DFT results

| formula | symmetry | case | theory | remark | result | lab value |
|---|---|---|---|---|---|---|
| VMo$_{2}$WC$_{4}$ | Pmm2 | - | DFT (r2SCAN) | - | E$_{f}$ -0.21 eV per atom | - |
| Al$_{2}$BeSiN$_{4}$ | I$\bar{4}$2m | - | DFT (r2SCAN) | - | mean atomic volume 9.4 A^3/atom | - |
| Al$_{2}$K$_{2}$SeS$_{3}$ | P1 | - | WC | - | E$_{f}$ -1.30 eV per atom | - |
| VMo4 | R-3m | - | BLYP | - | density of states N(E) averaged over approximately E$_{F}$ ± 0.2 eV 0.558 states/eV per atom | - |
| HgZnS2 | P3m1 | - | DFT-PBEsol | - | mean atomic volume 22.1 A^3/atom | - |
| AlBaPdSi2 | I4mm | - | rev-vdW-DF2 | - | E$_{f}$ -0.47 eV per atom | - |
| Al$_{2}$In$_{2}$PAs$_{3}$ | R3m | - | GFN1-xTB (tight binding) | without LO-TO splitting | highest optical phonon frequency at Γ 365 cm-1 | - |
| Li$_{4}$IClBr$_{2}$ | I$\bar{4}$ | - | r²SCANh | - | calculated E$_{gap}$ 5.74 eV | - |
| Pb$_{4}$MgSe$_{5}$ | R3m | - | DFT-PBEsol | doubtful | direction-averaged optical dielectric constant 8.235; n$_{avg}$ (long-wavelength limit, mean over directions) 2.870 | - |
| SrNi2Si2N | I4/mmm | - | MACE-MPA-0 (machine-learned potential) | - | shear modulus (VRH average) 40.25 GPa; Young's modulus (Voigt–Reuss–Hill average) 104.9 GPa; stiffness matrix element C11 135.5 GPa; stiffness matrix element C12 44.99 GPa; stiffness matrix element C13 70.82 GPa; stiffness matrix element C33 169.5 GPa | - |
| CaLaAgSe3 | P21/m | - | DFT-PBEsol | - | mean atomic volume 25.1 A^3/atom | - |
| Hg$_{2}$Cd$_{3}$S$_{4}$Te | Imm2 | biaxially strained by +1.5% in the (100) plane | hybrid DFT (HSE06) | - | calculated E$_{gap}$ 0.52 eV | - |
| GaPt$_{2}$Sc$_{3}$ | P4/mmm | - | MS1 | - | density of states N(E) averaged over approximately E$_{F}$ ± 0.2 eV 0.470 states/eV per atom | - |
| Pd$_{2}$LaSi | R$\bar{3}$m | - | HISS | - | lowest zone-center optical phonon frequency (negative if imaginary) 81.32 cm-1 | - |
| Zn$_{2}$Hg$_{3}$STe$_{4}$ | Cm | - | hybrid DFT (HSE06) | - | calculated E$_{gap}$ 0.62 eV | - |
| HfLi$_{2}$BaSe$_{3}$S | Cm | - | BEEF-vdW | - | mean atomic volume 27.1 A^3/atom | - |
| TaS | P$\bar{6}$m2 | - | DFT (r2SCAN) | - | Debye temperature from elastic wave velocities 397.2 K | - |
| Cd$_{2}$PbRb$_{2}$Se$_{4}$ | C2/m | [010] axis strained uniaxially by +2% | rVV10 | - | calculated min. direct gap 1.561 eV | - |
| La2HfZrO7 | Cm | at 5 GPa | DFT (r2SCAN) | - | ε$_{s}$ 26.9 | - |
| IrRuLaB$_{2}$ | I$\bar{4}$m2 | in the unit cell of LaRuCoB$_{2}$ | DFT (LDA) | - | density of states N(E) averaged over approximately E$_{F}$ ± 0.2 eV 0.498 states/eV per atom | - |
| Hg5SSeTe3 | R3m | - | Stillinger-Weber (force field) | - | stiffness matrix element C44 14.72 GPa; Poisson's ratio (Voigt–Reuss–Hill average) 0.348; v$_{L}$ (polycrystal) 2.924 km/s; speed of sound (shear waves, polycrystal) 1.410 km/s; Debye temperature from elastic wave velocities 150.8 K | - |
| Hf$_{2}$CaSrN$_{4}$ | P4mm | biaxially strained by +1.6% in the (001) plane | DFT (r2SCAN) | without LO-TO splitting | highest optical phonon frequency at Γ 765 cm-1 | - |
| Hg3Zn2Se5 | R3m | - | DFT (LDA) | - | mean atomic volume 25.5 A^3/atom | - |
| InLaO$_{3}$ | P6$_{3}$/mmc | [11$\bar{2}$0] axis strained by -3%, remaining dimensions unchanged | DFT-PBEsol | without LO-TO splitting | highest optical phonon frequency at Γ 637 cm-1 | - |
| InAgAuCu | I$\bar{4}$m2 | - | HISS | - | density of states N(E) averaged over approximately E$_{F}$ ± 0.2 eV 0.244 states/eV per atom; average electron speed at the Fermi level 14.72 10⁵ m/s | - |
| Zn$_{2}$Cd$_{3}$S$_{4}$Te | Imm2 | - | optB88-vdW | doubtful: it includes the strain energy of another functional's geometry | E$_{f}$ -0.71 eV per atom | - |
| ZnSc$_{2}$GeO$_{6}$ | R3 | - | DFT (r2SCAN) | - | mean atomic volume 10.8 A^3/atom | - |
| AuIrBa$_{2}$N | P4/mmm | - | DFT (LDA) | - | E$_{f}$ -0.80 eV per atom | - |
| SrCuSi | P63/mmc | - | LDA+SOC | - | calculated E$_{gap}$ 0.00 eV | - |
| γ-PbCsI$_{3}$ | - | biaxially strained by +1% in the (001) plane | DFT-PBEsol | - | mean atomic volume 44.3 A^3/atom | unstrained PbCsI3 (Pnma): volume 44.51 Å³/atom (295 K, diffraction) |
| IrNbTa$_{2}$ | P4/mmm | - | r²SCAN+SOC | - | E$_{f}$ -0.43 eV per atom | - |
| Zr6CuIn | Pm-3 | - | r²SCAN+SOC | - | mean atomic volume 21.2 A^3/atom | - |